Calculated properties

Formula, Symmetry, Case, Theory, Remark, V/N [Å³/atom], experiment
Ge2Sb2Se5, P-3m1, P-3m1 order with 14% unlike pairs, r2SCAN+rVV10, -, 25.3, -
orthorhombic nickel niobate, Cmmm, -, r2SCAN, not the ground state, 11.3, NiNb2O6 (Pbcn): volume = 11.16 Å³/atom (diffraction)
cubic IrAg, Pm-3m, -, LDA, -, 14.9, -
monoclinic Cd3Zn3SSe5, Cm, -, HSE06, -, 25.4, -
orthorhombic C2H6Cl5TaTe, Cmc21, -, rVV10, -, 17.3, "volume = 17.25 Å³/atom (100 K, diffraction)"
trigonal Zn3In3Si2TaO14, P321, -, PBEsol, -, 12.2, -
rhombohedral Ti2VMo2, R-3m, at 4 GPa, r2SCAN, -, 15.1, -
orthorhombic SrAu2GeO4, I222, -1% uniaxial strain along [010], PBEsol, -, 15.9, -
Ruddlesden–Popper Sr3Ti2O7, -, -0.75% biaxial strain in the (100) plane, rigid-ion Morse (force field), -, 13.0, unstrained Sr3Ti2O7 (I4/mmm): volume = 12.92 Å³/atom (diffraction)
cubic manganese aluminum, Pm-3m, -, PBEsol, -, 12.4, -
orthorhombic MnCoZn4, Immm, -, r2SCAN, -, 13.3, -
orthorhombic MoRh2Pt, Pmm2, +1.5% uniaxial strain along [010], PBEsol, -, 14.3, -